Li2(N2H4)(BH4)2 (P212121): calculated and measured properties

Volume: calculated: r2SCAN+rVV10 7.89 Å³/atom | lab: 8.78 Å³/atom (298 K, diffraction)